monoclinic magnesium tungstate; HSE06; static dielectric constant 13.5; vs expt.: static permittivity 18 (298 K, eps22 component, 5-500 kHz)
rock-salt SrSe [Fm-3m]; BLYP; static dielectric constant 12.6; vs expt.: static permittivity 8.5
kotoite-type nickel orthoborate; r2SCAN+rVV10, with HSE06's ε∞; static dielectric constant 7.1
double perovskite Ba2MgWO6 [Fm-3m]; r2SCAN+D3; static dielectric constant 19.8; vs expt.: static permittivity 19 (complex perovskite, at microwave frequency)
bixbyite scandium oxide; r2SCAN0; static dielectric constant 13.6; vs expt.: static permittivity 14
BaY2ZnO5 [Pnma]; HSEsol; static dielectric constant 18.7; vs expt.: static permittivity 15.4 (ceramic, at 10 GHz)
Sr2CuO2Br2 [I4/mmm]; r2SCAN+D4, with HSE06's ε∞; static dielectric constant 8.5
Sr2YNbO6 [P21/c]; HSE06+D3; static dielectric constant 27.6; vs expt.: static permittivity 32 (ceramic, microwave frequency)
eulytine (bismuth orthosilicate); B3LYP; static dielectric constant 14.4; vs expt.: static permittivity 13.3 (ceramic, sintered at 900 °C, loss given at 15 GHz)
Bi2Mo3O12 [P21/c]; LDA; static dielectric constant 26.4; vs expt.: static permittivity 19 (ceramic, at microwave frequency)
ZnCr2O4 [Fd-3m]; revPBE; static dielectric constant 11.6
orthorhombic samarium aluminate; r2SCAN0; static dielectric constant 18.1; vs expt.: static permittivity 19
zinc-blende ZnSe; PBE; static dielectric constant 10.8; vs expt.: static permittivity 9.2 (zincblende)
strontium nitrate (Sr(NO3)2) [Pa-3]; HSEsol; static dielectric constant 5.9; vs expt.: static permittivity 5.18 (Sr(NO3)2 structure, single crystal, 298 K)
scheelite SrWO4 [I41/a]; PBE; static dielectric constant 9.6; vs expt.: static permittivity 8.1 (scheelite, ceramic, microwave frequency)
rock-salt BaS [Fm-3m]; revPBE+D3; static dielectric constant 14.1; vs expt.: static permittivity 11.3
barium tetratitanate (BaTi4O9) [Pmmn]; B3LYP; static dielectric constant 51.4; vs expt.: static permittivity 40 (ceramic, 298 K)
aluminum molybdate (Al2Mo3O12) [P21/c]; HSE06; static dielectric constant 6.7
cadmium germanium phosphide chalcopyrite; PBE0; static dielectric constant 11.8; vs expt.: static permittivity 12.02 (chalcopyrite)
Be2SiO4 [R-3]; B3LYP; static dielectric constant 6.0; vs expt.: static permittivity 6.21 (phenacite, single crystal, at 1 MHz, average over directions, two-terminal with edge corrections)
wolframite-type magnesium molybdate; HSEsol; static dielectric constant 14.1; vs expt.: MgMoO4 (C2/m): static permittivity 7.07 (ceramic, microwave frequency)
HgIn2Te4 [I-42m]; B3LYP; static dielectric constant 14.5; vs expt.: static permittivity 9.64 (defect stannite, single crystal, along c, 300 K, infrared reflectivity)
olivine lithium manganese phosphate; revPBE; static dielectric constant 14.6
orthorhombic antimony selenide [Pnma]; r2SCAN+D3; static dielectric constant 72.2; vs expt.: static permittivity 110 (at 10 GHz, approximate)
hexagonal perovskite Ba5Ta4O15; PBE+D3; static dielectric constant 42.0; vs expt.: static permittivity 30 (ceramic, microwave frequency)
sodium tungstate (Na2WO4) [Fd-3m]; HSEsol; static dielectric constant 5.9; vs expt.: static permittivity 5.6 (ceramic, microwave frequency)
Sm-211 (BaSm2CuO5); RPBE; static dielectric constant 28.8; vs expt.: static permittivity 16.5 (at 9.9 GHz)
beta-gallium(II) sulfide [P63/mmc]; PBE+D3; static dielectric constant 8.8; vs expt.: static permittivity 8.63 (average over crystal directions)
spinel CdCr2O4 [Fd-3m]; RPBE; static dielectric constant 12.4
Ba2TbNbO6 [I4/m]; r2SCANh; static dielectric constant 41.1; vs expt.: Ba(Tb0.5Nb0.5)O3 (alloy, complex perovskite): static permittivity 39 (at microwave frequency)
CdI2-type cobalt(II) bromide; HSE06; static dielectric constant 5.4
X2-Y2SiO5 [C2/c]; r2SCAN+D4; static dielectric constant 11.0; vs expt.: static permittivity 9.8 (least principal value, infrared generalized ellipsometry)